Calculated properties

r2SCAN gives cubic Ga2Sc6CN [Fm-3m] a formation enthalpy of -1.05 eV/atom.
r2SCAN+rVV10 predicts that BeIBr [Ima2] has a formation enthalpy of -0.88 eV/atom.
r2SCAN predicts that orthorhombic ordered Mg0.5Zn2.5Ga [Immm] has a formation enthalpy of 0.01 eV/atom.
r2SCAN+rVV10 predicts that rhombohedral BiAcCaTe [R3m] has a formation enthalpy of -1.54 eV/atom.
r2SCAN gives orthorhombic silver difluoride (AgF2) [Cmce] a formation enthalpy of -1.33 eV/atom. In experiments on AgF2 (Pbca), the formation enthalpy is -360.1 kJ/mol (at 298 K, from a thermochemical table).
r2SCAN gives RbK2NaH4 [Cmcm] a formation enthalpy of -0.25 eV/atom.
r2SCAN gives Ti4Rh2N [Fd-3m] a formation enthalpy of -1.08 eV/atom.
r2SCAN predicts that Ti4Mn3Ga [Pmmm] has a formation enthalpy of -0.22 eV/atom.